| Compound | Space group | Case | measured | Functional | Remark | Theoretical band gap Eg [eV] |
|---|---|---|---|---|---|---|
| KLaO6Ti2 | I-42m | - | - | DFT-PBE | - | 1.94 |
| Li2O6SbTa (11-20) | R-3 | 10.4 Å thick | - | DFT-PBE | - | 2.23 |
| monoclinic lanthanum tantalate (001) | - | 11.4 Å thick | - | DFT-PBEsol | - | 3.86 |
| δ-GaSe | P63mc | sheet, 2 layers | GaSe (P63mc): band gap 2.3 eV (film, 3 layers, 77 K, scanning tunnelling spectroscopy) | PBE0@PBE | - | 2.87 |
| sodium hexachloroniobate (NaNbCl6) | P2_1/c | sheet, 1 monolayer | - | HSE06@PBE | - | 3.93 |
| CoPd (11-20) | R-3m | 6.7 Å thick | bulk Pd0.5Co0.5 (alloy): band gap 0 eV (metallic, no gap) | DFT-PBE | - | 0.00 |
| 2H-CuO2Sc (11-20) | P6_3/mmc | 4.8 Å thick | bulk CuO2Sc (phase not stated): optical gap 3.3 eV | HSEsol | - | 3.23 |
| Cd2SeTe (11-20) | P3m1 | 9.1 Å thick | - | HSEsol | - | 2.20 |
| MoS4W | Cm | sheet, 2-layer | MoS4W (alloy, P63/mmc): optical gap 1.87 eV (1 layer, reflectance contrast at room temperature) | HSE06@PBE | - | 1.78 |
| CdF6H2Mg3 | C2/m | - | - | DFT-PBE | - | 4.98 |
| Cd2MgZnS3Te | Pm | - | - | DFT-PBE | - | 1.05 |
| AgIn3Ni (11-20) | P3m1 | 4.6 Å thick | - | r2SCAN+rVV10 | - | 0.00 |
| MgO2Zn (100) | Pmn2_1 | 9.8 Å thick | MgO2Zn (alloy, P63mc): band gap 4.5 eV (film) | HSE06@PBE | - | 3.88 |
| tellurium-I (0001) | - | 6.0 Å thick | bulk Te (P3121): band gap 0.32 eV (298 K) | HSE06+D3(BJ) | - | 0.72 |
| GeO4Sn | P2_1/c | - | - | DFT-PBE | - | 0.64 |
| chalcopyrite silver indium sulfide (110) | I-42d | 6.2 Å thick | bulk AgInS2 (chalcopyrite, I-42d): band gap 1.9 eV (298 K, low-temperature form) | HSE06@PBE | - | 2.52 |
| titanium monosilicide (TiSi) | - | (010) film, about 8 Å thick, with niobium in place of the outermost titanium | - | DFT-PBEsol | - | 0.00 |
| Bi2Sb2STe2Se3 | Cm | - | - | HSE06@PBE | doubtful: the step to a band edge, which was taken from another method's bands, may not hold here | 0.00 |
| Cs2PdPt2S4 | C2/m | - | - | GW (G₀W₀@PBEsol) | - | 2.12 |
| Ge2PdRu | Pmn2_1 | - | - | HSE03 | doubtful: the step to a band edge, which was taken from another method's bands, may not hold here | 0.00 |
| antifluorite magnesium stannide | Fm-3m | - | band gap 0.21 eV (antifluorite, 298 K) | WC | - | 0.00 |
| antiferrodistortive strontium titanate | - | - | band gap 3.26 eV (perovskite, single crystal, 3 K, optical absorption) | mBJ | - | 2.85 |
| HfSnO4 | P-421m | (100) surface, 7.3 Å film | - | HSE06@PBE | - | 3.87 |
| Ge2MoSi2Ta | - | (100) film, thickness ≈ 8 Å, indices referred to the ordered cell, C substituted for the outermost Ge | - | DFT-PBEsol | - | 0.00 |